DFT results

| Compound | Symmetry | Case | Method | Remark | Result | experiment |
|---|---|---|---|---|---|---|
| Li2AuSn | F-43m | - | r2SCAN | - | least plasma energy over polarisations 6.81 eV; ratio of the second-greatest to the greatest of the three principal plasma energies 1; share of sunlight that a flat surface absorbs 31 %; transmittance of daylight through a film 10 nm thick 83 %; plasmonic quality −ε1/ε2 at 633 nm 2.78; reflectance at 633 nm 78 % | - |
| Ni3InSn2 | P6/mmm | - | r2SCAN | - | net magnetic moment 0.0 μB/atom | - |
| fluorite-type PtGa2 | Fm-3m | - | r2SCAN | - | formation energy -0.6 eV/atom | - |
| InAlTe3 | Cc | - | an independent-particle absorption spectrum (r2SCAN+rVV10, shifted to HSE06's gap) | - | limiting solar efficiency of a film 30 nm thick 9.8 %; computed height of the onset of absorption above the band gap 0.33 eV; birefringence at 589 nm 0.722; refractive index at 589 nm 3.63 | - |
| Hf3PtN | Cmcm | - | Boltzmann equation in r2SCAN | without scattering by electrons; metallic, and in good metals electrons carry most of the heat; the lattice part leaves out scattering by electrons, so may be too high | ratio of the best direction's lattice thermal conductivity to the worst's at 300 K by the Boltzmann equation in r2SCAN 1.68; lattice thermal conductivity in its worst direction at 300 K by the Boltzmann equation in r2SCAN 4.16 W/(m K); mean lattice thermal conductivity at 300 K by the Boltzmann equation in r2SCAN 5.87 W/(m K); mean lattice thermal conductivity in r2SCAN at 300 K in grains of 20 nm 2.56 W/(m K) | - |
| Y3GeN2 | P6_3/mmc | - | r2SCAN | - | formation energy -1.5 eV/atom | - |
| copper tantalum telluride | P-43m | - | HSEsol | - | computed least direct gap 2.26 eV; computed band gap with spin-orbit coupling 1.63 eV; density 7.08 g/cm³; energy above competing phases -78 meV/atom | - |
| indium metaphosphate | Cc | - | r2SCAN | - | shear modulus 36 GPa; Young's modulus 86 GPa | - |
| silver aluminum telluride | I-42d | - | r2SCAN+rVV10, quasi-harmonic to first order | - | mean linear thermal expansion at 300 K by r2SCAN 6.7 10⁻⁶/K; mean linear thermal expansion from 300 to 1000 K by r2SCAN 7.2 10⁻⁶/K; mean Grüneisen parameter at 300 K by r2SCAN 0.77; thermal pressure coefficient at 300 K by r2SCAN 1.00 MPa/K | - |
| Nb2Fe3Co | P63/mmc | (10-12) surface | r2SCAN | - | surface energy 2.7 J/m2 | - |
| Mo2BeB | Amm2 | - | r2SCAN | - | logarithmic mean energy of the phonons that couple in r2SCAN 29.3 meV; London penetration depth without defects in r2SCAN 43 nm; coherence length without defects in r2SCAN 383 nm; spread of the superconducting gap over the Fermi surface in r2SCAN 27 %; product of λ and the phonons' mean square energy in r2SCAN 667 meV² | - |
| LaRhTeO6 | P-31c | - | r2SCAN | - | net magnetic moment 0.0 μB/atom | - |
| BiScO3 | R3c | - | a switching path (energies and Berry phases in r2SCAN) | - | ideal switching field 13.8 MV/cm | - |
| Pb4SnTeS4 | R3m | - | r2SCAN | - | strength of the strongest infrared line 6959 km/mol per formula unit; strength per volume of all the infrared lines 41.34 km/mol per Å³; share of the strongest infrared line in the strength of all 61 %; highest vibration at Γ, without the longitudinal shift 230 cm⁻¹ | - |
| Cu3NbTe2Se2 | Cmm2 | - | strained cells' stresses (r2SCAN) | - | longitudinal modulus, as AMSET was given it 69 GPa | - |
| Zr2AlN MAX phase(10-11) surface | - | - | PBEsol | - | surface energy 1.9 J/m2 | - |
| SrCa2Zn4(107) surface | Immm | - | r2SCAN | - | surface energy 0.7 J/m2 | - |
| ScInS3 | Fddd | - | r2SCAN+rVV10 | - | volume 22 Å³/atom | - |
| pentacopper silicide | P-62m | - | r2SCAN | - | product of λ and the phonons' mean square energy in r2SCAN, with any correction for spin-orbit coupling 156 meV²; logarithmic mean energy of the phonons that couple in r2SCAN, with any correction for spin-orbit coupling 16.9 meV | - |
| In4GeS4 | Pa-3 | - | r2SCAN | - | formation energy -0.6 eV/atom | - |
| PdAuO2 | C2/m | - | r2SCAN | - | bulk modulus 142 GPa | - |
| CuHg2AlTe4 | I-4 | - | HSE06 | - | formation energy -0.4 eV/atom | - |
| Y2Au | Pnma | - | rev-vdW-DF2 | - | density 8.03 g/cm³; energy above competing phases -47 meV/atom; states at Fermi level 0.97 per eV per atom | - |
| Sn4GeTe4Se | R3m | - | Boltzmann equation in r2SCAN+rVV10 | - | mean width of the phonons, as a share of their frequency, at 300 K by the Boltzmann equation in r2SCAN 9.80 % | - |
| BaLa4Ti4O15 | P3c1 | - | r2SCAN | - | bulk modulus 152 GPa | - |
| Sb2TeSe2 | C2/m | - | HSE06 | - | computed least direct gap 0.82 eV | - |
| scheelite-type calcium molybdate | I4_1/a | - | r2SCAN | - | highest vibration at Γ, without the longitudinal shift 893 cm⁻¹; strongest Raman line between 120 and 400 cm⁻¹ 323 cm⁻¹; scattering efficiency of the strongest Raman line between 120 and 400 cm⁻¹ 188.5 10⁻⁹ per cm and steradian; share of the strongest Raman line between 120 and 400 cm⁻¹ in the spectrum's area 15 %; scattering efficiency of all the Raman lines between 120 and 400 cm⁻¹, longitudinal ones aside 504.3 10⁻⁹ per cm and steradian | highest zone-centre phonon 879 cm⁻¹ (spontaneous Raman) |
| LaIrGe3 | I4mm | - | r2SCAN | - | bulk modulus 112 GPa | - |
| KSbS2 | C2/c | - | HSE06+D3 | - | formation energy -0.8 eV/atom | - |
| dimorphite (As4S3) | Pnma | - | r2SCAN+rVV10, harmonic | - | lowest frequency by r2SCAN with dispersion forces among the waves that double the primitive cell (negative if imaginary) 17.5 cm⁻¹; highest phonon at Γ without the LO shift by r2SCAN 375 cm⁻¹; lowest optical phonon at Γ (negative if imaginary) by r2SCAN 17 cm⁻¹; mean phonon frequency by r2SCAN 196 cm⁻¹; zero-point energy by r2SCAN 36.5 meV per atom; ratio of the lowest phonon gap's upper edge to its lower by r2SCAN with dispersion forces (1 if there is no gap) 1.8 | highest zone-centre phonon 368 cm⁻¹ (Raman) |
| Ba3In2O6 | I4/mmm | - | r2SCAN | - | lattice thermal conductivity in its best direction at 300 K by the Boltzmann equation in r2SCAN 2.61 W/(m K); rise in the lattice thermal conductivity in r2SCAN at 300 K with one isotope of each element 0.08 % | - |
| Mn2AlC | P6_3/mmc | - | r2SCAN | - | shear modulus 111 GPa; Young's modulus 272 GPa | - |